* AlSiP4 (P21/c): r2SCAN ΔHf -0.2 eV per atom
* VZrSi (P4/nmm, tetragonal): r2SCAN ΔHf -0.8 eV per atom
* CaC2-type LuC2: r2SCAN ΔHf -0.3 eV per atom [observed: formation enthalpy -117 kJ/mol, or -0.404 eV/atom (298 K)]
* AlPtZr (P-62m, hexagonal): r2SCAN ΔHf -1.1 eV per atom
* cubic double perovskite MoCaBa2O6: r2SCAN ΔHf -2.9 eV per atom
* RhLi (P-6m2, hexagonal): r2SCAN ΔHf -0.2 eV per atom
* Cu2Ca3S2F4 (I4/mmm, tetragonal): optB86b-vdW ΔHf -2.7 eV per atom
* Heusler GaMnCo2 (Fm-3m, cubic): r2SCAN ΔHf -0.2 eV per atom [observed: formation enthalpy -120 kJ/mol (powder, 298 K, high-temperature direct synthesis calorimetry)]
* LiF (R3m): r2SCAN ΔHf -3.1 eV per atom [observed: LiF (Fm-3m): formation enthalpy -616 kJ/mol (298 K)]
* ScOI (Pmmn, orthorhombic): vdW-DF-cx ΔHf -2.6 eV per atom
* BaSbS2F (P21): r2SCAN+rVV10 ΔHf -2.0 eV per atom
* VO3H (C2, monoclinic): r2SCAN+rVV10 ΔHf -2.0 eV per atom
* Sn2SrAs2 (R-3m, rhombohedral): rev-vdW-DF2 ΔHf -0.6 eV per atom
* ordered Na0.5Li0.5CuTe (P2_1/m, monoclinic): HSE06 ΔHf -0.6 eV per atom
* TaSc4N5 (R-3m, rhombohedral): r2SCAN ΔHf -2.0 eV per atom
* MoNbTe2I2 (Imm2, orthorhombic): r2SCAN+rVV10 ΔHf -0.4 eV per atom
* MoTaSe (P4/nmm, tetragonal): r2SCAN+D4 ΔHf -0.4 eV per atom
* LiTi4Si4 (Immm): r2SCAN ΔHf -0.5 eV per atom
* RbC3 (P-3m1, trigonal): r2SCAN ΔHf 0.0 eV per atom
* RuSb (P6/mmm, hexagonal): r2SCAN ΔHf 0.0 eV per atom
* MoHfP (P-62m, hexagonal): r2SCAN ΔHf -1.0 eV per atom
* Cs2Nb3TcO12 (Pmn21): r2SCAN ΔHf -2.5 eV per atom
* Nb6Sc2C7 (P4_332, cubic), no spin: r2SCAN ΔHf -0.8 eV per atom
* SnNa3Sb2 (Cmmm, orthorhombic): r2SCAN+rVV10 ΔHf -0.4 eV per atom
* gahnite (Al2ZnO4): r2SCAN ΔHf -2.9 eV per atom [observed: formation enthalpy -493.6 kcal/mol, or -3.058 eV/atom (gahnite, 298 K)]
* RbTaO3 (R-3): r2SCAN ΔHf -2.9 eV per atom
* Tl2TeO3 (Cm, monoclinic): r2SCAN+rVV10 ΔHf -1.0 eV per atom
* B2 TlMg: r2SCAN ΔHf 0.0 eV per atom [observed: formation enthalpy -12 kcal/mol (298 K)]
* OsU2C2 (I4/mmm, tetragonal): r2SCAN ΔHf -0.3 eV per atom
* Tl3SeI (R-3, rhombohedral): r2SCAN+rVV10 ΔHf -0.5 eV per atom
* BiCsSb (C2/m, monoclinic): r2SCAN+rVV10 ΔHf -0.4 eV per atom
* CuNa5O2Te (P4/mmm, tetragonal): PBEsol ΔHf -1.1 eV per atom